| formula | space group | case | theory | remark | result | observed |
|---|---|---|---|---|---|---|
| CHf$_{2}$N$_{4}$ | P$\bar{3}$m1, No. 164 | - | DD-RSH-CAM with spin-orbit coupling | - | calculated VBM–CBM gap 4.00 eV | - |
| BaCl$_{6}$Mg$_{2}$ | P$\bar{3}$1m, No. 162 | - | r2SCAN | - | volume 27.4 Å3/atom | - |
| AlLiTe$_{2}$ | I$\bar{4}$2d, No. 122 | - | HSE06 | - | static relative permittivity 7.6 | - |
| Ba$_{2}$O$_{7}$SrTi$_{2}$ | Fmm2, No. 42 | temperature: 300 | r2SCAN | - | largest eigenvalue of κ$_{lat}$ (r2SCAN, phonon BTE, T = 300 K) 4.94 W m⁻¹ K⁻¹; isotopically pure average lattice thermal conductivity at 300 K (r2SCAN, BTE) 3.99 W m⁻¹ K⁻¹; 4-phonon to total scattering rate ratio for heat-carrying modes (phonon BTE, r2SCAN, 300 K) 7.3 %; phonon MFP at 50% of cumulative κ$_{L}$ at 300 K from the Boltzmann transport equation with r2SCAN 10.5 nm; κ$_{lat}$ along the a axis at 300 K from the phonon Boltzmann equation in r2SCAN 4.94 W m⁻¹ K⁻¹; lattice thermal conductivity along the b axis at 300 K (BTE, r2SCAN) 2.26 W m⁻¹ K⁻¹ | - |
| O$_{3}$SnTl$_{2}$ | Pnma, No. 62 | - | r2SCAN | - | bulk modulus B 45 GPa | - |
| Hf$_{2}$IrTc | Fm$\bar{3}$m, No. 225 | - | r2SCAN | - | total magnetic moment per atom 0.00 μB/atom | - |
| B$_{4}$Cr$_{3}$ | Immm, No. 71 | - | PBEsol | - | volume 7.8 Å3/atom | volume 8.20 Å³/atom (diffraction) |
| AlCo$_{4}$Fe$_{3}$ | P4/mmm, No. 123 | - | r2SCAN | - | volume 11.4 Å3/atom | - |
| (113)-oriented Rh$_{5}$Zr$_{3}$ surface | Cmcm, No. 63 | - | r2SCAN | - | workfunction 3.92 eV | - |
| Ca$_{2}$O$_{8}$V$_{3}$ | C2/m, No. 12 | - | Boltzmann equation in the hybrid HSE06 | without scattering by spins, k-mesh untested | κ$_{ph}$ anisotropy ratio (max/min, 300 K, HSE06-BTE) 1.21; κ$_{L}$ along the lowest-κ direction at 300 K (HSE06, BTE) 4.73 W m⁻¹ K⁻¹; orientation-averaged phonon thermal conductivity at 300 K calculated with the HSE06 hybrid functional 5.13 W m⁻¹ K⁻¹ | - |
| wurtz-stannite CdCu$_{2}$Se$_{4}$Si | - | - | HSE06+D3 | - | calculated VBM–CBM gap 1.75 eV | - |
| pyroxene-type BiGaO$_{3}$ | - | - | phonons at Γ and the response to a field (r2SCAN) | - | effective POP energy 46 meV | - |
| Li5Ag | C2/m | - | r2SCAN | - | calculated VBM–CBM gap 0.00 eV | - |
| SSe$_{4}$Zn$_{5}$ | P3m1, No. 156 | - | HSE06 | or more | HSE06 hole effective mass along the heaviest direction 50 m_0 | - |
| SrNiAs2 | Cmcm | - | r2SCAN | - | square root of the Fermi-surface average of v_F² 5.77 10⁵ m/s; plasma frequency for light polarized along a 4.01 eV; b-axis plasma energy ħω_p 2.27 eV; ω$_{p}$,c 4.73 eV | - |
| NiSiSr$_{2}$ | P2$_{1}$/m, No. 11 | - | r2SCAN | - | ratio of the second-largest to the largest principal plasma energy 0.39; solar absorptance α$_{s}$ (flat surface) 56 %; T$_{vis}$ (daylight, 200 nm thick film) 0.00 %; −ε$_{1}$/ε$_{2}$ at 555 nm 0.00; reflectance at 555 nm 37 %; polarised reflectance contrast ΔR at 555 nm 3 points | - |